- beryllium oxide (BeO) [Pm-3n, #223], at a pressure of 5 GPa: DFT-PBEsol lowest q = 0 optical phonon frequency ν_opt (minus sign if imaginary) 316.4 1/cm, isotropic average of the lattice thermal conductivity tensor at 300 K 70.48 W m-1 K-1, direction-averaged lattice contribution to the thermal conductivity at 300 K with every element isotopically pure 70.66 W m-1 K-1; vs measured: BeO (P63mc) at ambient pressure: thermal conductivity = 370 W/(m K) (300 K)
- In4NAs3 [P3m1, #156], at a pressure of 6 GPa: TM volume per atom 22.8 Å³/atom